Calculated properties

According to HSE, aluminum chloride oxide (space group No. 59) has a theoretical lowest direct bandgap of 7.61 eV.
At the HSE level, luzonite Ga3AlAs4 (space group P-43m) shows a theoretical lowest direct bandgap of 1.74 eV. As measured, Ga0.75Al0.25As (alloy, F-43m) has a band gap of 1.81 eV (film, 300 K, direct, reflectivity).
According to r2SCAN+rVV10, Ba(OH)2 (space group Cm) has a theoretical lowest direct bandgap of 4.51 eV.
According to HSE, ScNiAs (space group F-43m) has a theoretical lowest direct bandgap of 1.63 eV.
According to HSE, molybdic anhydride (space group No. 46) has a theoretical lowest direct bandgap of 3.22 eV. As measured, MoO3 (orthorhombic alpha-MoO3, Pnma) has a smallest direct gap of 3.2 eV (nanostructure, diffuse reflectance spectroscopy).
At the HSE level, defect chalcopyrite zinc gallium sulfide shows a theoretical lowest direct bandgap of 3.60 eV.
According to HSE, KScO2 (space group No. 166) has a theoretical lowest direct bandgap of 5.89 eV.
At the HSE level, Pb2PtBr6 (space group No. 14) shows a theoretical lowest direct bandgap of 3.02 eV.
According to HSE, KErTe2 (space group No. 166) (remark: 4f levels left out) has a theoretical lowest direct bandgap of 3.10 eV.
At the HSE level, Cu3PO4 (space group C2/c) shows a theoretical lowest direct bandgap of 2.49 eV.
According to HSE, VON (space group No. 129) has a theoretical lowest direct bandgap of 0.81 eV.
At the r2SCAN+rVV10 level, Ce2N2Po (space group No. 12) shows a theoretical lowest direct bandgap of 0.50 eV.